First-principles data

DFT-PBEsol gives LaRhIn2 intermetallic [No. 63] a volume of 22.5 Å³/atom. Experimentally, it has a volume of 22.85 Å³/atom (diffraction).

DD-PBE0 predicts that a neutral K antisite on the Rb site in RbKTl₂Cl₄ [P2/m, no. 10] (calculated in a cell of 32 atoms) has a computed widest gap near the Fermi level of 5.927 eV and a computed gap between filled and empty levels of 5.927 eV.

DFT-r2SCAN predicts that a Ni dopant on a Pd site (NiPd) in HfCoPdIn intermetallic [No. 216] (on 1 of 8 sublattice sites) (remark: doubtful: it includes the strain energy of another functional's geometry) has a substitution energy of 1.10 eV.

HSE03 gives Se substituting for O (next to 2 Mg and 2 V) in MgV2O4 [Imma] (1 in 16) a density of states within about 0.4 eV of the Fermi level of 0.000 states/eV per atom, a net spin moment of the cell of 16 μB and a largest spin moment on one atom of 1.719 μB.

r2SCAN+rVV10 predicts that tantalum niobium carbide (Ta4NbC4) [No. 87] has a density of states within about 0.4 eV of the Fermi level of 0.327 states/eV per atom.

DFT-HSE06 gives the CsCl-type AlOs (110) surface (film 6.4 angstroms in thickness) a work function of 4.79 eV.

DFT-HSE06 predicts that a Br dopant on an I site (BrI) (site 1 of 4) in rubidium iron iodide (Rb2FeI4) [No. 4] (on 1 of 16 sublattice sites) has a computed gap between filled and empty levels of 3.334 eV, a net spin moment of the cell of 16 μB and a largest spin moment on one atom of 3.648 μB.

HISS gives a Zn dopant on a Ni site (ZnNi) (4-fold site) in gold nickel telluride (AuNi5Te8) [No. 119] (on 1 of 10 sublattice sites) a density of states within about 0.4 eV of the Fermi level of 0.459 states/eV per atom.

r2SCAN+D3(BJ) gives a Re dopant on a Sr site (ReSr) in infinite-layer CuSrO2 (on 1 of 8 sublattice sites) (remark: doubtful) a net spin moment of the cell of 2.938 μB.

rev-vdW-DF2 predicts that ordered Ge2ZnO2Br1.5Cl0.5 [No. 1] has a volume of 18.7 Å³/atom.

r2SCAN+SOC predicts that strontium hafnium phosphide (SrHfP2) [No. 160] (remark: doubtful: it includes the strain energy of another functional's geometry) has a formation energy of -1.32 eV/atom.

DFT-r2SCAN predicts that Mg4Cd4S2AsTe5 [P2] (middle pair) has a net spin moment of the cell of 2 μB, a largest spin moment on one atom of 0.421 μB and an interaction energy of the pair (negative for attraction) of 0.000 eV.

WC gives MnCo2Ni2Pt3 [Cm] a magnetic moment of 1.24 μB/atom.

MACE-MPA-0 (machine-learned potential) gives a neutral Rh vacancy (5-fold site) in Rh4NiSi2 [R-3m] (28-atom cell, from the pure elements) a formation energy of 0.48 eV.

AM05 gives a slab model of the (001) surface of Co5Ni2 intermetallic (t_film ≈ 11 Å, surface ∥ parent {210}_cubic, outermost Co → Ru) a magnetic moment of 1.31 μB/atom.

DFT-PBEsol gives neutral Mn on the Te site (MnTe) (next to 2 Mn and 1 Ti) in a sheet of titanium manganese telluride (Ti2MnTe6) (simulation box of 27 atoms) a density of states within about 0.4 eV of the Fermi level of 0.619 states/eV per atom, a spin polarisation near the Fermi level of -21.77 %, a net spin moment of the cell of 10.72 μB and a largest spin moment on one atom of 3.475 μB.

DFT-HSE06 gives the (010) surface of InGa2Al2Sb5 [Cm] (8.8 Å film) a mean distance to the nearest neighbour of 2.668 Å, a distance between the film's outermost nuclei of 7.435 Å and a shortest distance between two atoms of 2.631 Å.

r2SCAN+SOC gives Lu8C3N [No. 166] (remark: doubtful: it includes the strain energy of another functional's geometry) a formation energy of -0.74 eV/atom.

DFT-r2SCAN predicts that the marcasite-type RuN2 (100) surface (film 10.2 angstroms in thickness) has a density of states within about 0.2 eV of the Fermi level of 0.465 states/eV per atom.

DFT-PBEsol gives the (100) surface of lithium tantalum nitride (Li2Ta3N5) [No. 12] (film 9.7 angstroms in thickness) a computed band gap of 0.00 eV.

MACE-MPA-0 (machine-learned potential) gives hafnium gold gallium nitride (Hf4AuGaN2) [No. 187] a bulk modulus of 146 GPa.

DFT (LDA) gives a neutral In-on-P antisite (site 1 of 3) in In4Al2P3As3 [P3m1] (48-atom cell) (remark: doubtful) a net spin moment of the cell of 0.003 μB.

LDA (VWN) gives magnesium gallium oxide (MgGa5O8) [No. 216] a computed band gap of 0.00 eV.

DFT-PBEsol gives a (001) film of MoIr2 (about 11 Å thick ({0001} on the underlying hexagonal axes)) a density of states within about 0.2 eV of the Fermi level of 0.895 states/eV per atom.

DFT-r2SCAN predicts that the (010) surface of CuInGa3 [P21/m] (7.8 Å film) has a work function of 4.34 eV.

DFT-HSE06 predicts that chalcopyrite CdSiAs2 has a volume of 23.9 Å³/atom.

DFT-HSE06 gives V5Se2S2 [No. 12] a computed band gap of 0.00 eV.

vdW-DF-cx gives the (100) surface of MgLa2Y intermetallic [No. 119] (film 9.9 angstroms in thickness) a work function of 2.21 eV.

mBEEF gives the (110) surface of ScNiSn intermetallic [No. 216] (film 10.8 angstroms in thickness) (remark: doubtful: it includes the strain energy of another functional's geometry) a surface energy of 1.35 J/m2.

DFT-HSE06 predicts that Pb11SnAgCuNi6 [No. 6] has a density of states within about 0.4 eV of the Fermi level of 0.397 states/eV per atom and an energy of mixing from Ni6Cu2SnPb11 and Ni6Ag2SnPb11 in the Pm structure of 2.445 meV/atom.

PBEsol+DMFT gives the (11-20) surface of Cr2HfVN4 [R3m] (6.0 Å film) a largest lasting moment of a d shell in the paramagnet of 4.145 μB and a largest instantaneous moment of a d shell of 4.255 μB.

MACE-MPA-0 (machine-learned potential) gives ordered In0.6Ga0.4Sb [No. 119] a shear modulus (Hill average) of 20.37 GPa, a Young's modulus (Hill average) of 53.00 GPa, an elastic constant C11 of 77.47 GPa, an elastic constant C12 of 18.09 GPa, an elastic constant C13 of 36.61 GPa and an elastic constant C33 of 61.83 GPa.